Within PBE+U, Ba2NiSi2O7 [P2_12_12] is found to have a volume of 15.6 Å³ per atom.
ordered In0.5Ga0.5S0.125Se0.875 [P3m1] (-1.5% biaxial strain in the (0001) plane) was studied in SevenNet-l3i5+D3(BJ) (machine-learned potential), where its volume equals 26.3 Å³ per atom.
NbP [I4_1md] was studied in LDA, where its volume equals 15.3 Å³ per atom.
Within GGA-PBEsol, Ag3Cu3Sn2 [Pm] is found to have a volume of 16.1 Å³ per atom.
rocksalt InN was studied in rSCAN, where its volume equals 12.5 Å³ per atom. As measured, InN (P63mc) has a volume of 15.39 Å³/atom (diffraction).
W6RhPt [P4/mmm] (-1% biaxial strain in the (001) plane) was studied in r²SCAN, where its volume equals 15.5 Å³ per atom.
P2O3 [Pccn] was studied in PBE+D3(BJ), where its volume equals 14.3 Å³ per atom. In experiments on P2O3 (P21/m), the volume is 16.60 Å³/atom (diffraction).
ordered Cd0.4Zn0.6Se0.2Te0.8 [R3m] (at 1 GPa) was studied in r²SCAN, where its volume equals 29.3 Å³ per atom.
Within CHGNet 0.3.0 (machine-learned potential), anatase TiO2 [I41/amd] is found to have a volume of 11.7 Å³ per atom. Experiment gives it a volume of 11.37 Å³/atom (298 K, diffraction).
ordered Mg0.5Zn0.5SiO3 [Cm] was studied in rigid-ion Morse (force field), where its volume equals 10.0 Å³ per atom.
HgZnSnS4 [I-4] (-3% uniaxial strain along [110]) was studied in PET-OMat-S (machine-learned potential), where its volume equals 25.1 Å³ per atom.
ordered MoS0.5Te1.5 [Imm2] (-1% biaxial strain in the (010) plane) was studied in optB88-vdW, where its volume equals 25.1 Å³ per atom.